- Sb₂SeTe₂ [Cm, No. 8]: hybrid DFT (HSE06) theoretical smallest valence-to-conduction band gap at the same k-point 0.378 eV; vs experimental value: Sb2SeTe2 (alloy, R-3m): band gap 0.24 eV (300 K, infrared transmission)
- MoNbS₄ [Pmma, No. 51], sheet, N = 2 layers: PBE+D3(BJ) energy of cleavage 0.58 J m-2